DFT results

crystal; symmetry; system; experimental value; method; remark; result
CdO; Fm-3m; (001) surface, 4.7 Å film; -; DFT (LDA); -; mean density of states in a window of roughly ±0.2 eV centred on EF 0.132 states/eV per atom
cubic Mg-Lu-Li compound MgLuLi2; Fm-3m, cubic; (110) surface plane, d_slab = 5.0 Å; -; WC; -; mean density of states in a window of roughly ±0.2 eV centred on EF 0.939 states/eV per atom
HfNb2VC4; R3m; (11-20) surface, 6.3 Å film; -; DFT-PBEsol; -; mean density of states in a window of roughly ±0.2 eV centred on EF 0.452 states/eV per atom
monoclinic titanium tin selenide TiSnSe4; P2/m, monoclinic; -; -; optB88-vdW; -; mean density of states in a window of roughly ±0.2 eV centred on EF 0.299 states/eV per atom
rhombohedral titanium niobium carbide TiNbC2; R-3m, rhombohedral; (11-20) surface plane, d_slab = 4.6 Å; -; DFT-PBEsol; -; mean density of states in a window of roughly ±0.2 eV centred on EF 0.594 states/eV per atom
cubic Lu-In compound LuIn3; Pm-3m, cubic; -; -; SCAN; -; mean density of states in a window of roughly ±0.2 eV centred on EF 0.397 states/eV per atom
rhombohedral Pd-Ni compound PdNi; R-3m, rhombohedral; (11-20) surface plane, d_slab = 5.4 Å; -; DFT-PBEsol; -; "mean density of states in a window of roughly ±0.2 eV centred on EF 1.841 states/eV per atom; spin polarisation near the Fermi level -84.37 %; maximum local spin moment 0.937 μB"
orthorhombic hafnium titanium nitride HfTiN; Cmmm, orthorhombic; (010) surface plane, d_slab = 14.9 Å; -; AM05; -; mean density of states in a window of roughly ±0.2 eV centred on EF 0.758 states/eV per atom
FeB-type titanium monosilicide; -; -; -; DFT-PBEsol; -; mean density of states in a window of roughly ±0.2 eV centred on EF 0.311 states/eV per atom
RhIrO4; Cmmm; -; -; DFT-PBE; -; mean density of states in a window of roughly ±0.2 eV centred on EF 0.517 states/eV per atom
rocksalt yttrium bismuthide; Fm-3m, cubic; (001) surface plane, d_slab = 18.7 Å; -; DFT-PBEsol; -; mean density of states in a window of roughly ±0.2 eV centred on EF 0.133 states/eV per atom
Au3CuSn4; C2/m; -; -; PBE+D3; -; mean density of states in a window of roughly ±0.2 eV centred on EF 0.321 states/eV per atom
hcp palladium; P63/mmc, hexagonal; (10-10) surface plane, d_slab = 19.2 Å; -; revPBE; -; mean density of states in a window of roughly ±0.2 eV centred on EF 2.366 states/eV per atom
IrCoAl2; P4/mmm; (110) surface, 4.1 Å film; -; DFT-PBEsol; -; "mean density of states in a window of roughly ±0.2 eV centred on EF 1.092 states/eV per atom; spin polarisation near the Fermi level -47.97 %; maximum local spin moment 0.890 μB"
NiAg; Pm-3m; -; -; DFT-PBEsol; doubtful; "mean density of states in a window of roughly ±0.2 eV centred on EF 1.192 states/eV per atom; spin polarisation near the Fermi level -52.46 %"
orthorhombic Ir-Cu-Al compound IrCuAl2; Cmme, orthorhombic; (110) surface plane, d_slab = 10.8 Å; -; DFT-r2SCAN; -; mean density of states in a window of roughly ±0.2 eV centred on EF 0.289 states/eV per atom
Co; Fm-3m; (001) surface, 8.7 Å film; -; vdW-DF-cx; -; "mean density of states in a window of roughly ±0.2 eV centred on EF 1.213 states/eV per atom; spin polarisation near the Fermi level -74.82 %; maximum local spin moment 1.819 μB"
orthorhombic La-Au compound LaAu; Cmcm, orthorhombic; (010) surface plane, d_slab = 11.4 Å; -; DFT-r2SCAN; -; mean density of states in a window of roughly ±0.2 eV centred on EF 0.908 states/eV per atom
orthorhombic platinum silicide; Pnma, orthorhombic; -; -; PW91; -; mean density of states in a window of roughly ±0.2 eV centred on EF 0.248 states/eV per atom
monoclinic Hf-Au-Cu compound Hf4AuCu; C2/m, monoclinic; (100) surface plane, d_slab = 11.4 Å; -; revPBE; -; mean density of states in a window of roughly ±0.2 eV centred on EF 1.576 states/eV per atom
hexagonal Mg-Au compound Mg3Au; P63/mmc, hexagonal; (0001) surface plane, d_slab = 17.1 Å; -; rSCAN; -; mean density of states in a window of roughly ±0.2 eV centred on EF 0.326 states/eV per atom
RuRhCoAl3; Amm2; (010) surface, 10.3 Å film; -; DFT-r2SCAN; -; mean density of states in a window of roughly ±0.2 eV centred on EF 0.404 states/eV per atom
monoclinic Pt-Au-Cu compound Pt3Au2Cu; C2/m, monoclinic; (100) surface plane, d_slab = 12.7 Å; -; DFT-PBEsol; -; mean density of states in a window of roughly ±0.2 eV centred on EF 0.631 states/eV per atom
L10 CoPt; -; -; ordered moment 1.7 μB (for Co, on a powder); DFT-PBE; -; "mean density of states in a window of roughly ±0.2 eV centred on EF 1.139 states/eV per atom; ⟨vF⟩ 3.794 10⁵ m/s; spin polarisation near the Fermi level -64.51 %; maximum local spin moment 1.905 μB"
orthorhombic Nb-W compound NbW; Cmme, orthorhombic; -; -; DFT-PBEsol; -; mean density of states in a window of roughly ±0.2 eV centred on EF 0.623 states/eV per atom
rocksalt lanthanum monoselenide; Fm-3m, cubic; (110) surface plane, d_slab = 12.8 Å; -; r2SCAN+D3(BJ); -; mean density of states in a window of roughly ±0.2 eV centred on EF 0.588 states/eV per atom
tetragonal cobalt distannide (CoSn2); I4/mcm, tetragonal; (101) surface plane, d_slab = 4.1 Å; -; DFT-PBE; -; mean density of states in a window of roughly ±0.2 eV centred on EF 1.025 states/eV per atom
tetragonal Ru-Rh-Al compound RuRhAl2; P4/mmm, tetragonal; (110) surface plane, d_slab = 8.4 Å; -; PW91; -; mean density of states in a window of roughly ±0.2 eV centred on EF 0.609 states/eV per atom
orthorhombic Pd-Au-Sn compound PdAuSn8; C222, orthorhombic; -; -; DFT-PBEsol; -; "mean density of states in a window of roughly ±0.2 eV centred on EF 0.386 states/eV per atom; G_VRH 22.89 GPa; E_VRH 61.48 GPa"
orthorhombic GeSi4C; Imm2, orthorhombic; (010) surface plane, d_slab = 7.2 Å; -; DFT-PBEsol; -; mean density of states in a window of roughly ±0.2 eV centred on EF 0.236 states/eV per atom
tetragonal tantalum niobium carbide Ta3NbC4; P4/mmm, tetragonal; (110) surface plane, d_slab = 9.0 Å; -; DFT-PBE; -; mean density of states in a window of roughly ±0.2 eV centred on EF 0.364 states/eV per atom
C54-titanium disilicide; -; (001) surface plane, d_slab = 8.6 Å; -; DFT (LDA); -; mean density of states in a window of roughly ±0.2 eV centred on EF 0.780 states/eV per atom